r2SCAN predicts that Zr3S2 (R32, rhombohedral) has a mean atomic volume of 20.2 A^3/atom.

r2SCAN+rVV10 predicts that Zn2PoO3F2 (P-1, triclinic) has a mean atomic volume of 13.3 A^3/atom.

r2SCAN+rVV10 gives Rb3(NO2)I2 (C2) a mean atomic volume of 34.4 A^3/atom.

r2SCAN+rVV10 predicts that InAsO4 (I-4, tetragonal) has a mean atomic volume of 17.3 A^3/atom.

r2SCAN gives Ruddlesden–Popper NaYTiO4 (P-42_1m, tetragonal) a mean atomic volume of 12.5 A^3/atom.

r2SCAN+U+rVV10 predicts that HgMnCl4 (R-3m, rhombohedral) has a mean atomic volume of 24.2 A^3/atom.

r2SCAN predicts that InTa2S4 (Cm, monoclinic) has a mean atomic volume of 22.2 A^3/atom.

r2SCAN predicts that MgAu5 (P-62m) has a mean atomic volume of 17.4 A^3/atom.

r2SCAN gives TiRuIrIn (P4_2/mmc, tetragonal) a mean atomic volume of 15.5 A^3/atom.

r2SCAN+rVV10 predicts that HgGa2Se2 (P-6m2, hexagonal) has a mean atomic volume of 26.1 A^3/atom.

r2SCAN predicts that PbBiSe2 (R-3m, rhombohedral) has a mean atomic volume of 28.7 A^3/atom.

r2SCAN+rVV10 gives Te3O5F2 (P2_1, monoclinic) a mean atomic volume of 14.4 A^3/atom.

LDA gives SrCo2P2 (I4/mmm, tetragonal) a mean atomic volume of 15.4 A^3/atom. Measurements on it find a volume of 16.71 Å³/atom (diffraction).

r2SCAN gives La2Zn17 (R-3m, rhombohedral) a mean atomic volume of 16.3 A^3/atom. In the lab, it shows a volume of 16.89 Å³/atom (diffraction).

r2SCAN gives TaO(PO4) (P4/n, tetragonal) a mean atomic volume of 11.9 A^3/atom. Experimentally, TaO(PO4) (P21/c) has a volume of 14.08 Å³/atom (diffraction).

r2SCAN+rVV10 predicts that LiGaSi2N4 (Pmn21) has a mean atomic volume of 9.8 A^3/atom.